DFT results

Experiment gives Ba7Al13 (P-3m1) a volume of 27.82 Å³/atom (293 K, diffraction). Calculations on Ba₇Al₁₃ (space group P-3m1, no. 164) with DFT (r2SCAN) yield an atomic volume of 27 Å^3/atom.